Within DFT-r2SCAN, Ba2Hf2Ge3O12 (P212121) is found to have a shear modulus of 41 GPa and a Young's modulus of 102 GPa.
Within DFT-r2SCAN, MoOF4 (molybdenum oxide tetrafluoride) (No. 85) is found to have a magnetic moment of 0.00 μB/atom.
N4RhSc6 (No. 139) was studied in r2SCAN, Reuss's bound at 300 K, where its Reuss bulk modulus at 300 K by r2SCAN equals 162.7 GPa.
Within DFT-r2SCAN, ScTe2Y (No. 164) is found to have a spin polarisation of the current, negative for the minority spin of 0.00 %, a lowest plasma frequency of any direction of 2.83 eV, a highest plasma frequency of any direction of 3.71 eV, a resistivity times mean free path of 21.3 10⁻¹⁶ Ω m², a resistivity times mean free path, along the best axis of 15.8 10⁻¹⁶ Ω m² and a resistivity times mean free path, along the worst axis of 25.9 10⁻¹⁶ Ω m².
K7Pd6(Se2)3(BF4)Se6 (R3m) (temperature: 300) was studied in Boltzmann equation in r2SCAN, where its mean width of the phonons, as a share of their frequency, at 300 K by the Boltzmann equation in r2SCAN equals 14.04 %.
Within DFT-r2SCAN, Br6Cl8SrW6 (No. 148) is found to have a density of 4.92 g/cm³, an energy above competing phases of 24 meV/atom and a cohesive energy of 4.28 eV/atom.
Within r2SCAN+rVV10 with the gap of HSE06, with independent particles, Hf3O30Pb10Sn7 (No. 146) (gap: HSE06, wavelength: 193, period: 100, width: 27, height: 150) is found to have a film's refractive index n at 193 nm of 2.21 and a film's extinction coefficient k at 193 nm of 1.19.
PbNb2O6 (lead niobate) (No. 60) was studied in DFT-r2SCAN, where its volume equals 13.7 Å³/atom. Experiment gives PbNb2O6 (R3m) a volume of 13.62 Å³/atom (diffraction).